In2YbCa2H2 [I4/mmm, no. 139] | DFT-r2SCAN | volume: 21 Å^3/atom
Na3PO2S2 [P21/c, no. 14] | DFT-r2SCAN | volume: 18 Å^3/atom [experimental value: Na3PO2S2 (Pbca): volume = 18.17 Å³/atom (diffraction)]
SnCo3MnTi [P3m1, no. 156] | DFT-r2SCAN | volume: 13 Å^3/atom
CsTlSO4 [P-3m1] | r2SCAN+rVV10 | volume: 18 Å^3/atom
Ca3Tl2Pb7H4 [P4/mmm] | r2SCAN+rVV10 | volume: 24 Å^3/atom
epsilon-HfH2 | DFT-r2SCAN | volume: 9 Å^3/atom [experimental value: volume = 8.77 Å³/atom (diffraction)]
NbNTeO7 [C2] | r2SCAN+D4 | volume: 14 Å^3/atom
Fe4GaB4 [Immm] | DFT-r2SCAN | volume: 9 Å^3/atom
Rh4Tc [R-3m, no. 166] | DFT-r2SCAN | volume: 14 Å^3/atom
In4Ti3 [P4/mbm, no. 127] | DFT-r2SCAN | volume: 21 Å^3/atom
ordered Hf0.5Zr0.5RuH3 [Amm2, no. 38] | DFT-r2SCAN | volume: 9 Å^3/atom
Pt4B [R3c, no. 161] | DFT-r2SCAN | volume: 14 Å^3/atom
K2RbAsO4 [I-42m, no. 121] | DFT-r2SCAN | volume: 19 Å^3/atom
ICl2F [P6122, no. 178] | rev-vdW-DF2 | volume: 27 Å^3/atom
Al7Ca3Li2 [R-3m, no. 166] | DFT-PBEsol | volume: 20 Å^3/atom
Ti2Ga4Te [P4/nmm] | r2SCAN+rVV10 | volume: 17 Å^3/atom
6H-PbI2 | r2SCAN+rVV10 | volume: 42 Å^3/atom [experimental value: volume = 41.84 Å³/atom (diffraction)]
Al2Bi2SrO7 [I4/mmm, no. 139] | DFT-r2SCAN | volume: 13 Å^3/atom
Sr2FeH6 [Fm-3m] | DFT-r2SCAN | volume: 11 Å^3/atom
M-TaYO4 [C2/c, no. 15] | r2SCAN+rVV10 | volume: 12 Å^3/atom [experimental value: TaYO4 (P2/c): volume = 12.22 Å³/atom (diffraction)]
In2BeMgTe5 [P3m1, no. 156] | DFT-r2SCAN | volume: 32 Å^3/atom
half-Heusler IrZrSb | DFT-r2SCAN | volume: 21 Å^3/atom
PrB2C2 [P4/mbm, no. 127] | DFT-r2SCAN | volume: 11 Å^3/atom [experimental value: volume = 11.07 Å³/atom (diffraction)]
tetragonal ReCsO4 [I41/amd, no. 141] | r2SCAN+rVV10 | volume: 21 Å^3/atom
FeO [Immm] | r2SCAN+U | volume: 10 Å^3/atom [experimental value: FeO (R-3m): volume = 10.05 Å³/atom (10 K, diffraction)]
HfPtSe2S2 [R-3m, no. 166] | r2SCAN+D4 | volume: 23 Å^3/atom
Pb3Sc4Y3C2 [I4/mmm, no. 139] | DFT-r2SCAN | volume: 22 Å^3/atom
Tc3UC [Pm-3m, no. 221] | DFT-r2SCAN | volume: 14 Å^3/atom
In2CuDyTe3 [R3m, no. 160] | DFT-r2SCAN | volume: 31 Å^3/atom
IrReP [F-43m, no. 216] | DFT-PBEsol | volume: 14 Å^3/atom
NiK2Te2 [Immm, no. 71] | r2SCAN+rVV10 | volume: 31 Å^3/atom
InNi3As [P-6m2, no. 187] | DFT-r2SCAN | volume: 14 Å^3/atom